Simulation summary

HSE06 gives Pt3PdGe4 (Pm) a volume of 16.2 Å³ per atom. PBEsol predicts that Ca2V2Ni11Pd (I4/mmm) has a volume of 12.4 Å³ per atom. r2SCAN gives NbW2Mo4 (C2/m) a volume of 16.1 Å³ per atom. PET-OMAD-S (machine-learned potential) gives ordered AlP0.2Sb0.8 (I-4) (under an applied pressure of 3 GPa) a volume of 25.8 Å³ per atom. r2SCAN gives Ca2HgO2I2 (C2/m) a volume of 24.4 Å³ per atom. HSE06 predicts that ordered Ba0.5Sr0.5Se0.75Te0.25 (Pmmm) (under biaxial strain of +2% in the (001) plane) has a volume of 36.6 Å³ per atom. MACE-MPA-0 (machine-learned potential) gives NbCo3Al2 (P4/mmm) a volume of 12.6 Å³ per atom. PBEsol gives CoPt2Ni9 (P-3m1) (under biaxial strain of +0.5% in the (0001) plane) a volume of 11.4 Å³ per atom. PBEsol predicts that MgHg7S4Se4 (P3m1) (+2.4% biaxial strain in the (11-20) plane) has a volume of 27.5 Å³ per atom. LDA gives lonsdaleite (carbon) a volume of 5.5 Å³ per atom. Experimentally, it has a volume of 5.56 Å³/atom (diffraction). r2SCAN+D3(BJ)-ATM predicts that NbWPtCu (Pmm2) (under an applied pressure of 4 GPa) has a volume of 14.7 Å³ per atom. r2SCAN gives Cd3PtGa3Ge2 (P-62m) (under an applied pressure of 3 GPa) a volume of 18.4 Å³ per atom. SevenNet-0 (machine-learned potential) predicts that Hf2CoSi2 (C2/m) (under biaxial strain of +3% in the (001) plane) has a volume of 16.1 Å³ per atom. HSE06 gives ordered Sr2AsCl0.5Br0.5 (P-1) (P2/m atomic arrangement) a volume of 32.5 Å³ per atom. MACE-MPA-0 (machine-learned potential) predicts that Hg2Be3Se3Te2 (Cm) has a volume of 24.1 Å³ per atom. PBEsol predicts that HfZr2PdNi3Sb4 (Pm) has a volume of 18.8 Å³ per atom. PBEsol gives In6AlAs6Sb (R3m) a volume of 28.3 Å³ per atom. mBEEF gives GaAl3P3As (P3m1) a volume of 21.0 Å³ per atom. PET-OMat-S (machine-learned potential) gives CrS (chromium monosulfide) (P6_3/mmc) (remark: not the ground state) a volume of 14.9 Å³ per atom. Experiment gives CrS (P63/mmc) a volume of 14.81 Å³/atom (diffraction). HISS predicts that B20 cobalt monosilicide has a volume of 10.1 Å³ per atom. HSE06 gives Ba4RhAg3 (R-3m) a volume of 32.6 Å³ per atom. MACE-MPA-0+D3(BJ) (machine-learned potential) predicts that BaLuAgS3 (Cmcm) (+0.5% biaxial strain in the (001) plane) has a volume of 23.0 Å³ per atom. HSE06 predicts that ordered Mg0.5Cd0.5TlF3 (P4/mmm) (under an applied pressure of 12 GPa) has a volume of 13.9 Å³ per atom. BEEF-vdW gives In4Sb3Se (Cmmm) a volume of 29.2 Å³ per atom.